{"formula": "beta′-MgAg", "xc": "PET-OMat-S (machine-learned potential)", "average volume per atom [A^3/atom]": 18.5, "expt.": "volume = 18.16 Å³/atom (diffraction)"}